DyPdTl (P-62m): theory against experiment

### Volume
| source | value | notes |
|---|---|---|
| GGA-PBE | 22.56 Å³/atom | calculated |
| r²SCAN | 21.92 Å³/atom | calculated |
| experiment | 21.39 Å³/atom | diffraction |